Calculated properties

We ran PBE on hexagonal TiCoSi (P-62m) ((0001) in-plane biaxial strain of +1%) and found that its volume per atom is 13 A^3/atom.
When ZrTaC2 (R-3m) is calculated with PET-OMat-S (machine-learned potential), the E_f is -0.8 eV per atom.
We ran PBE on rhombohedral indium oxide and found that its volume per atom is 14 A^3/atom. Experiment gives it a volume of 12.61 Å³/atom (diffraction).
We ran PBEsol on tetragonal Cs₂AuF₄ (I4/mmm) ((001) in-plane biaxial strain of +1.2%) and found that its strain perpendicular to the (001) plane is -0.802 %.